Computed values

When TaNbMo2P4 (Pmm2) is calculated with PET-OMat-S (machine-learned potential), the cell volume per atom is 15.3 Å³/atom.

We ran MACE-MPA-0 (machine-learned potential) on Cd3In2GeO8 (Cm) (-2% uniaxial strain along [100]) and found that its cell volume per atom is 14.1 Å³/atom.

When Fe<sub>5</sub>Mn<sub>3</sub> (No. 229) is calculated with MEAM (force field), the cell volume per atom is 11.9 Å³/atom.

When B2 MgSc (ε_[110] = +0.8%, uniaxial) is calculated with PBE, the cell volume per atom is 23.4 Å³/atom.

When CoNi<sub>3</sub>Si<sub>8</sub> (No. 65) (ε_[001] = +2%, uniaxial) is calculated with CHGNet 0.3.0 (machine-learned potential), the cell volume per atom is 13.1 Å³/atom.

When Co<sub>2</sub>PdPtCu<sub>4</sub> (No. 99) (pressurized to 15 GPa) is calculated with PBE, the cell volume per atom is 11.8 Å³/atom.

When rock-salt ZnO (No. 225) (+3% equibiaxial strain in (001)) is calculated with PBE, the cell volume per atom is 10.5 Å³/atom. Measurements on unstrained ZnO (P63mc) find a volume of 11.80 Å³/atom (diffraction).

We ran r²SCAN on PtCo<sub>2</sub>NiB<sub>4</sub> (No. 6) (-0.5% equibiaxial strain in (100)) and found that its cell volume per atom is 8.5 Å³/atom.

When ZrTiO<sub>4</sub> (No. 65) (ε_[001] = +0.75%, uniaxial) is calculated with LDA, the cell volume per atom is 11.3 Å³/atom.

We ran MACE-MPA-0 (machine-learned potential) on PbLa<sub>3</sub>As<sub>3</sub>S (No. 187) and found that its cell volume per atom is 33.4 Å³/atom.

When CdHgS<sub>2</sub> (No. 115) is calculated with Stillinger-Weber (force field), the cell volume per atom is 25.0 Å³/atom.

When In<sub>2</sub>GaAlSb<sub>4</sub> (No. 111) is calculated with MACE-MPA-0 (machine-learned potential), the cell volume per atom is 32.8 Å³/atom.